First-principles data

Within HSE06, phosphorus pentaselenide (P2Se5) in P21/c is found to have a calculated minimum direct energy gap of 2.44 eV.
Within HSE06+D3, chalcopyrite copper aluminum ditelluride is found to have a calculated minimum direct energy gap of 2.26 eV. Measurements on it find a band gap of 2.06 eV (chalcopyrite, 300 K).
Within HSE06 with spin-orbit coupling, Tl2Cu2SnS4 in Ibam (r²SCAN-relaxed geometry) is found to have a calculated minimum direct energy gap of 1.39 eV.
NbS2Cl2 in C2/m (based on the r²SCAN-rVV10 crystal structure) was studied in r2SCANh, where its calculated minimum direct energy gap equals 2.31 eV.
Within r2SCAN0, cubic zinc telluride (based on the r²SCAN-rVV10 crystal structure) is found to have a calculated minimum direct energy gap of 3.29 eV. In the lab, it shows a band gap of 2.26 eV (cubic, 300 K).
Within mTASK, trigonal tellurium (based on the r²SCAN-rVV10 crystal structure) is found to have a calculated minimum direct energy gap of 0.57 eV. In experiments on it, the band gap is 0.33 eV (hexagonal).
B1 potassium bromide was studied in r2SCAN0, where its calculated minimum direct energy gap equals 6.65 eV. In the lab, KBr (Fm-3m) shows a band gap of 7.4 eV.
Within HSE06, Si-wadeite (potassium tetrasilicate) is found to have a calculated minimum direct energy gap of 6.97 eV.